Simulation summary

* Sc2AlInN4 in P2/m: PBEsol formation energy from the elements -1.3 eV/atom
* Pb2Se3Sn in I4/mmm, #139, (100)-oriented surface, 8.6 Å thick: optB86b-vdW calculated Eg^dir 0.920 eV [experiment: Pb2Se3Sn (alloy, Fm-3m): band gap 0.1 eV (film, doped, 2 K, infrared Landau-level magneto-spectroscopy)]
* BrPPbZr in Pmn21, #31: optB88-vdW density of states within about 0.2 eV of the Fermi energy 0.423 states/eV per atom
* AlCoCuTi in P4mm, #99, (110)-oriented surface, 4.0 Å thick: PBEsol E_vac − EF 4.3 eV